[DFT (r2SCAN)] Ti2Co (I4/mcm): volume = 14.7 Å³ per atom [measured: Ti2Co (Fd-3m): volume 12.70 Å³/atom (diffraction)]
[N12-SX] MgLuYAl (F-43m), on the lattice of MgLaYAl: density of states within about 0.2 eV of the Fermi level = 0.545 states/eV per atom, mean Fermi velocity = 4.823 10⁵ m/s
[hybrid DFT (HSE06)] Rb2LiYI6 (Fm-3m), on the lattice of Cs2LiYI6: lowest optical phonon at the zone centre (negative if imaginary) = -25.23 cm⁻¹
[rVV10] La2H2ClI3 (P3m1), on the lattice of Y2H2ClI3: lowest optical phonon at the zone centre (negative if imaginary) = 25.07 cm⁻¹